Compound & Symmetry & System & lab value & Theory & Remark & Highest optical phonon frequency at Γ [cm⁻¹] \\
\hline
Mg3Y & Pm-3m & - & - & r2SCAN & without LO-TO splitting & 232 \\
wurtzite GaN & P63mc, No. 186 & shear strain of +6.75% between the [1-100] and [11-20] directions & unstrained GaN (P63mc): highest zone-centre phonon 692 cm⁻¹ (300 K, inelastic x-ray scattering) & HSE06 & without LO-TO splitting & 708 \\